Calculated properties

Crystal & Space group & Functional & Average volume per atom [A^3/atom] & observed \\
\hline
cotunnite strontium fluoride & - & HSE & 14.9 & SrF2 (Fm-3m): volume 16.26 Å³/atom (diffraction) \\
monoclinic Pt$_2$Te$_3$ & P2$_1$/m, no. 11 & optB86b-vdW & 24.9 & Pt2Te3 (R-3m): volume 23.54 Å³/atom (diffraction) \\
orthorhombic Ge$_4$Pd$_4$Sc$_3$ & Immm, no. 71 & r²SCAN & 17.1 & - \\
Cu2(CO3)Br2 & P2/c & r2SCAN+rVV10 & 15.6 & - \\
Na2PdHg & F-43m & r²SCAN & 20.0 & - \\
CoVMoO$_6$ & P-42$_1$m, no. 113 & r²SCAN & 10.3 & - \\
tetragonal GeScY & P4/nmm, no. 129 & r²SCAN & 23.2 & - \\
Lu3BO6 & P21/c & r²SCAN & 12.1 & - \\